Computed values

PBE gives B3 TiC a bulk modulus B of 165 GPa. When TiC (cubic, Fm-3m) is measured, the bulk modulus is 242 GPa (polycrystal, 293 K).

MACE-MPA-0 (machine-learned potential) gives LiZn2O3 in C2/c, monoclinic a bulk modulus B of 118 GPa.

PET-OMat-S (machine-learned potential) predicts that ordered HgS0.8Se0.2 in I-4m2, tetragonal has a bulk modulus B of 47 GPa.

PBE predicts that HfZrN2 in P-6m2 has a bulk modulus B of 254 GPa.

PBEsol gives Pb3ZrTi2O9 in Pm, monoclinic a bulk modulus B of 92 GPa.

MACE-MPA-0 (machine-learned potential) gives Pd2CoNi in P3m1, trigonal a bulk modulus B of 165 GPa.

SevenNet-l3i5+D3(BJ) (machine-learned potential) predicts that Cd2AsBr in R3m, rhombohedral (remark: doubtful: the cell is unstable against strain in DFT) has a bulk modulus B of 30 GPa.

GFN1-xTB (tight binding) gives In2AlP2As in I-4m2, tetragonal a bulk modulus B of 66 GPa.

PBE gives TiSiO4 in Pmc21, orthorhombic a bulk modulus B of 30 GPa.

PET-OMat-S (machine-learned potential) gives ZnTi2P2Cl2 in Cm, monoclinic a bulk modulus B of 40 GPa.

PET-OMat-S (machine-learned potential) gives HfNbN2 in P4/mmm, tetragonal (cell parameters taken from HfZrN2) a bulk modulus B of 223 GPa.

SevenNet-0 (machine-learned potential) gives ordered CdGe0.5Si0.5O3 in R3, rhombohedral a bulk modulus B of 152 GPa.

PBEsol gives RuAsP in Pmn21, orthorhombic a bulk modulus B of 187 GPa.

PBE gives CsCl-type RuAl a bulk modulus B of 200 GPa. In the lab, RuAl (Pm-3m) shows a bulk modulus of 208 GPa (polycrystal, experimental column of Table 8).

MACE-MPA-0 (machine-learned potential) predicts that SiSe2 in P3221, trigonal has a bulk modulus B of 24 GPa.

PBEsol predicts that ordered Ga0.5Al0.5Sb in P3m1, trigonal has a bulk modulus B of 53 GPa.

PBEsol gives KC in I41/acd, tetragonal a bulk modulus B of 21 GPa.

r2SCAN gives YGa2 in P6/mmm, hexagonal a bulk modulus B of 82 GPa.

PBEsol predicts that AgCl in F-43m, cubic has a bulk modulus B of 39 GPa. Experiment gives AgCl (Fm-3m) a bulk modulus of 44 GPa (adiabatic).

PBE predicts that Cu in Fm-3m has a bulk modulus B of 143 GPa. In experiments on it, the bulk modulus is 140 GPa (fcc).

RPBE gives ordered Si0.5Ge0.5 in P63/mmc, hexagonal a bulk modulus B of 61 GPa.

MACE-MPA-0 (machine-learned potential) predicts that W3Co3Ge2Si in P-6, hexagonal has a bulk modulus B of 230 GPa.

PBEsol gives IrCuAl in F-43m, cubic a bulk modulus B of 173 GPa.

MACE-MPA-0 (machine-learned potential) predicts that YMgGe in Cmcm, orthorhombic has a bulk modulus B of 61 GPa.

GFN1-xTB (tight binding) predicts that PtCo3Si4 in R3 has a bulk modulus B of 146 GPa.

MACE-MPA-0 (machine-learned potential) gives PbRuO2S in P4/mmm a bulk modulus B of 99 GPa.

PET-OMat-S (machine-learned potential) gives Ta3Mo3Ga2C4 in P3m1 a bulk modulus B of 211 GPa.

PET-OMat-S (machine-learned potential) predicts that HfV3C4 in C2/m, monoclinic has a bulk modulus B of 257 GPa.

r2SCAN predicts that rock-salt SnAs in Fm-3m has a bulk modulus B of 73 GPa.

EAM (force field) predicts that hexagonal close-packed Pt has a bulk modulus B of 269 GPa. When Pt (fcc, Fm-3m) is measured, the bulk modulus is 277 GPa.

MACE-MPA-0 (machine-learned potential) predicts that Cu2CdSiO4 in P-3m1, trigonal has a bulk modulus B of 114 GPa.

SevenNet-0 (machine-learned potential) gives Nb3TiO8 in Cmmm a bulk modulus B of 222 GPa.